Simulation summary

Al<sub>8</sub>Ga<sub>2</sub>V in P-1, (001) facet, 13.9 Å thick layer
functional: DFT (PBEsol)
mean nearest-neighbour distance: 2.705 Å
slab thickness between the outermost nuclei: 12.81 Å
smallest interatomic separation: 2.682 Å

Al<sub>6</sub>P<sub>3</sub>As<sub>2</sub>Sb in Cm, Be<sub>Al</sub> defect (site 4 of 6), 1 out of 36
functional: DFT (r2SCAN)
theoretical max. energy gap near E<sub>F</sub>: 1.052 eV
theoretical energy gap between occupied and unoccupied states: 0.000 eV

NiIr<sub>8</sub> in Immm
functional: hybrid DFT (HSE06)
theoretical bandgap: 0.00 eV

GaZn<sub>8</sub>Ca<sub>2</sub>Sr in R-3m
functional: DFT (r2SCAN)
mean atomic volume: 18.9 A^3/atom

Ru<sub>2</sub>ZrBa<sub>3</sub>O<sub>9</sub> in P6<sub>3</sub>/mmc
functional: DFT (r2SCAN)
lattice parameter a: 5.798 Å
c: 14.29 Å
lab value: a = 5.783, c = 14.251 Å (diffraction)

Cd<sub>4</sub>MgSe<sub>2</sub>Te<sub>3</sub> in Cm, (010) facet, 4.5 Å thick layer
functional: MACE-MPA-0+D3(BJ) (machine-learned potential)
E<sub>surf</sub>: 0.35 J/m²

Rb<sub>2</sub>KTa<sub>2</sub>NbO<sub>9</sub> in P3m1, No. 156
functional: DFT (r2SCAN)
ΔE<sub>f</sub>: -2.81 eV atom⁻¹

Mg2GaSbN4 in Pmn21, Au substituting for Mg, 1 in 8
functional: DFT (PBEsol)
M<sub>tot</sub> per cell: 1 μB
largest single-site spin moment (m<sub>max</sub>): 0.245 μB

NiAs-type barium oxide in P6<sub>3</sub>/mmc, (11-20) facet, 11.2 Å thick layer
functional: HSEsol
valence band maximum below the vacuum level: 2.76 eV
lab value: BaO (Fm-3m): ionisation energy 5 eV (photoemission threshold)

Ga<sub>2</sub>Pt<sub>2</sub>SrBa in P-3m1, (11-20) facet, 4.4 Å thick layer
functional: DFT (PBEsol)
E<sub>surf</sub>: 0.74 J/m²

anticotunnite lithium oxide, (010) facet, 7.7 Å thick layer
functional: HSE12s
theoretical bandgap: 4.00 eV
lab value: bulk Li2O (Fm-3m): band gap 8.0 eV

Ni2Ga2Al, (11-20) film, about 8 Å thick (on the ordered crystal's own axes), with Si for the outermost Al
functional: DFT (PBEsol)
DOS near E<sub>F</sub> (about ±0.2 eV): 0.425 states/eV per atom

double perovskite DyBa<sub>2</sub>SbO<sub>6</sub>
functional: MS1
mean atomic volume: 15.2 A^3/atom
lab value: volume 14.98 Å³/atom (diffraction)

Zr-Mo-Rh compound Zr<sub>6</sub>MoRh in I4/mmm, (100) face, 11.6 Å thick film
functional: WC
workfunction: 3.49 eV

SnGeSeTe in R3m, (010) surface, 6.3 Å film
functional: hybrid DFT (HSE06)
theoretical minimum direct band gap: 0.872 eV

Zr2C in P-3m1, neutral Zr interstitial, 27-atom cell, C-rich
functional: r2SCAN+SOC
ΔE<sub>f</sub>: 6.21 eV

Co<sub>3</sub>Rh in Pm-3m, (311) facet, 6.5 Å thick layer
functional: DFT (r2SCAN)
total magnetic moment per atom: 1.75 μB per atom

2H-tantalum diselenide
functional: r2SCAN+rVV10
DOS near E<sub>F</sub> (about ±0.4 eV): 0.625 states/eV per atom

AlGaPSb in Pm, N<sub>P</sub> defect (site 1 of 2), 1 out of 8
functional: DFT (r2SCAN)
lattice parameter a: 5.693 Å
lattice parameter b: 4.050 Å
c: 8.160 Å
average nearest-neighbor distance at the 4-coordinate dopant site: 2.035 Å
ΔV<sub>atom</sub>/V<sub>atom</sub>: -3.663 %

Al<sub>2</sub>CuPt<sub>3</sub> in P4/mmm, Zn<sub>Cu</sub> defect, 1 out of 4
functional: r2SCAN+SOC
DOS near E<sub>F</sub> (about ±0.4 eV): 0.298 states/eV per atom

ordered La<sub>2</sub>S<sub>0.5</sub>Se<sub>2.5</sub> in Immm, (100) facet, 4.3 Å thick layer
functional: DFT (PBEsol)
E<sub>surf</sub>: 0.62 J/m²

In<sub>2</sub>PdPtBa in P4/nmm, (100) facet, 9.5 Å thick layer
functional: DFT (r2SCAN)
theoretical bandgap: 0.00 eV

Ruddlesden-Popper ZrBa<sub>2</sub>O<sub>4</sub>
functional: hybrid DFT (HSE06)
theoretical max. energy gap near E<sub>F</sub>: 4.573 eV
theoretical energy gap between occupied and unoccupied states: 4.573 eV

Zr<sub>2</sub>Hf<sub>3</sub>Sc in P-62m
functional: MS-PBEl
DOS near E<sub>F</sub> (about ±0.4 eV): 0.854 states/eV per atom